With GFN1-xTB (tight binding), we obtain for cubic As3In4P (space group No. 215) (biaxially strained by +0.8% in the (001) plane) (remark: without LO-TO splitting) an ω_max(Γ) of 318 cm-1.
With DFT (LDA), we obtain for 4H-Ge (biaxially strained by +2.25% in the (0001) plane) (remark: without LO-TO splitting) an ω_max(Γ) of 292 cm-1. Experimentally, unstrained Ge (diamond type, Fd-3m) has a highest zone-centre phonon of 301 cm⁻¹ (Raman scattering).
Calculations on rhombohedral Ge2MgO6Zn (space group No. 146) with rigid-ion Morse (force field) (remark: without LO-TO splitting) yield an ω_max(Γ) of 865 cm-1.
Calculations on CaSnH4 (space group P-6m2) with PET-MAD-S 1.6 (machine-learned potential) (remark: doubtful: it relaxed to a cell whose proportions differ from the given one's by over 8%; without LO-TO splitting) yield an ω_max(Γ) of 1164 cm-1.
With DFT-PBE, we obtain for tetragonal As3RbZn4 (space group No. 123) (biaxially strained by -1.5% in the (001) plane) (remark: without LO-TO splitting) an ω_max(Γ) of 223 cm-1.
With LDA+U, we obtain for tetragonal Mg2STe (space group No. 115) (remark: without LO-TO splitting) an ω_max(Γ) of 315 cm-1.
With PET-OMat-S (machine-learned potential), we obtain for rhombohedral Cr2N5Ti2Zr (space group No. 160) (remark: without LO-TO splitting) an ω_max(Γ) of 578 cm-1.
Calculations on Ge3Si (space group C2/m) (+1.6% biaxial strain in the (100) plane) with PET-OMAD-S (machine-learned potential) (remark: without LO-TO splitting) yield an ω_max(Γ) of 428 cm-1.
Calculations on trigonal SSeZn2 (space group No. 156) (under uniaxial strain of -1% in the [11-20] direction) with Stillinger-Weber (force field) (remark: without LO-TO splitting) yield an ω_max(Γ) of 447 cm-1.
With DFT-PBE, we obtain for trigonal Mg3S2Se3TeZn3 (space group No. 157) (remark: without LO-TO splitting) an ω_max(Γ) of 350 cm-1.
With DFT-PBE, we obtain for hexagonal CuNb (space group No. 187) (remark: without LO-TO splitting) an ω_max(Γ) of 227 cm-1.
Calculations on trigonal GaInSb2 (space group No. 156) with DFT-PBE (remark: without LO-TO splitting) yield an ω_max(Γ) of 198 cm-1.
Calculations on a two-dimensional crystal of SeTe3W2 (+3% in-plane uniaxial strain perpendicular to the shortest lattice vector, other dimensions fixed) with DFT-PBE (remark: without LO-TO splitting) yield an ω_max(Γ) of 257 cm-1.
Calculations on tetragonal GdNaO2 (space group No. 141) (biaxially strained by +3% in the (001) plane) with PET-OMat-S (machine-learned potential) (remark: without LO-TO splitting) yield an ω_max(Γ) of 406 cm-1.
Calculations on monoclinic GeN2OSi (space group No. 8) with DFT-PBEsol (remark: without LO-TO splitting) yield an ω_max(Γ) of 930 cm-1.
With SevenNet-0 (machine-learned potential), we obtain for rutile O2Sn (space group No. 136) (biaxially strained by -2% in the (110) plane) (remark: without LO-TO splitting) an ω_max(Γ) of 749 cm-1. Experiment gives unstrained O2Sn (rutile, P42/mnm) a highest zone-centre phonon of 776 cm⁻¹ (single crystal, B2g, Raman).
With DFT (LDA), we obtain for trigonal GeN2Zn (space group No. 156) (under uniaxial strain of +2.4% in the [11-20] direction) (remark: without LO-TO splitting) an ω_max(Γ) of 775 cm-1. Experimentally, unstrained GeN2Zn (Pna21) has a highest zone-centre phonon of 785.9 cm⁻¹ (single crystal, polarized micro-Raman).
With DFT-r2SCAN, we obtain for tetragonal BeO4Te (space group No. 82) ([100]–[001] shear strain: +1.8%) (remark: without LO-TO splitting) an ω_max(Γ) of 845 cm-1.
Calculations on cubic GeTi (space group No. 216) with DFT-PBE (remark: without LO-TO splitting) yield an ω_max(Γ) of 243 cm-1.
Calculations on rhombohedral GeRu4Si3 (space group No. 146) (biaxially strained by -1% in the (0001) plane) with DFT-PBEsol (remark: without LO-TO splitting) yield an ω_max(Γ) of 446 cm-1.
Calculations on rhombohedral PbSn (space group No. 166) with MACE-MPA-0 (machine-learned potential) (remark: without LO-TO splitting) yield an ω_max(Γ) of 77 cm-1.
Calculations on monoclinic Ga2In3N6Sc (space group No. 8) with PET-MAD-S 1.6 (machine-learned potential) (remark: without LO-TO splitting) yield an ω_max(Γ) of 658 cm-1.
With PET-OMAD-S (machine-learned potential), we obtain for tetragonal Ag4BClN2 (space group No. 123) (remark: without LO-TO splitting) an ω_max(Γ) of 1522 cm-1.
Calculations on orthorhombic MgO2Zn (space group No. 31) (biaxially strained by +0.8% in the (001) plane) with DFT-PBE (remark: without LO-TO splitting) yield an ω_max(Γ) of 525 cm-1.